Computed values

## PtSnSe4 in P2/m, two-dimensional (2D) nanosheet, 1-layer
LDA results
ionization potential: 5.62 eV

## NbSrO3 in C2/m
LDA results
cell parameter a: 7.907 Å
unit cell dimension b: 7.911 Å
length of lattice vector c: 4.015 Å

## CuCo2Ta in P3m1, (11-20)-oriented surface, slab thickness = 4.0 Å
PBEsol results
surface energy σ: 2.18 J m⁻²

## defect chalcopyrite mercury selenogallate in I-4, Ga-site Ti (site 1 of 2), 25% Ti substitution
PBE results
cell parameter a: 5.901 Å
length of lattice vector c: 11.18 Å
average distance from the impurity site to the 4 nearest atoms: 2.466 Å
atomic volume change ΔΩ/Ω0: 1.963 %

## VTi3Si2Ge2 in Pmmm, Ge-site Al, -1.6% biaxial strain in the (001) plane (indexed on the ordered cell), 25% Al doping
PBEsol results
mean density of states in a window of roughly ±0.4 eV centred on EF: 0.713 states/eV per atom

## CaCdMgO3 in C2/m
r2SCAN results
remark: doubtful
hole effective mass (harmonic mean over directions): 3.112 m_0

## InAl2N3 in Cm, neutral N vacancy (site 5 of 6), 36-atom cell, from the pure elements
PBEsol results
remark: doubtful: it includes the strain energy of another functional's geometry
E_f: 4.39 eV

## Heusler Ga2IrLi, (110)-oriented surface, slab thickness = 8.5 Å
PBEsol results
surface energy σ: 1.15 J m⁻²

## Co4ScLa3Te4 in P-43m
PBE results
calculated band-gap energy: 0.41 eV

## ordered Zr0.5Ti0.5FeH in Amm2
MACE-MPA-0 (machine-learned potential) results
formation energy per atom: -0.25 eV per atom

## fluorite-type strontium dichloride in Fm-3m, neutral missing Cl atom, 24 atoms/cell
LAK results
total magnetization of the cell: 1 μB
largest on-site spin moment: 0.026 μB

## ordered SrHf0.5Ti0.5O3 in I4/m
SevenNet-0 (machine-learned potential) results
highest Γ-point phonon frequency of the simulation cell: 793.0 cm-1

## GaAl3O6 in R3, Sn substituting for Al (site 2 of 3), 16.7% Sn
PBE results
calculated largest Eg near the Fermi energy: 2.527 eV
calculated ε(lowest unoccupied) − ε(highest occupied): 0.000 eV
experiment: GaAl3O6 (alloy, R-3c): band gap 7.88 eV (film, XPS energy-loss onset)

## Bi2Sb2S3Te3 in Cm
HSE06@PBE results
calculated band-gap energy: 0.59 eV

## Si3CGe2 in I-4m2, (100) surface, 5.4 Å film
PBEsol results
surface energy σ: 1.10 J m⁻²

## HfSi (hafnium monosilicide) in P6_3/mmc
PBEsol results
formation energy per atom: -0.46 eV per atom
experiment: HfSi (Pnma): formation enthalpy -34 kcal/mol, or -0.737 eV/atom (298 K, listed as formation energy)